Compound	Symmetry	Case	measured	Theory	Remark	Work function φ [eV]
aluminum	-	slab cut parallel to the (311) plane, t ≈ 11 Å, outermost Al atoms replaced with Ti	-	RPBE	-	2.9
rhombohedral germanium monoselenide	-	two-dimensional structure, 3L	GeSe (Pnma): work function 5.27 eV (photoemission)	rev-vdW-DF2	doubtful	5.4
GeTe	-	Sb substituting for Ge in a sheet, 12.5% Sb	-	r2SCAN	-	3.6
tungsten digermanide	I4/mmm	(100) facet, film thickness 6.7 Å	-	PBE	-	4.8
vanadium disulfide	P42/mnm	(100) facet, film thickness 8.5 Å	-	PBEsol	-	5.7
BiKZn	P4/nmm	(100) facet, film thickness 11.8 Å	-	rSCAN	-	3.2
AsCd2I	P3m1	two-dimensional structure, 3L	-	r²SCAN+D3(BJ)	doubtful	4.3
L10 FeNi	-	(110) facet, film thickness 8.7 Å	-	AM05	-	4.3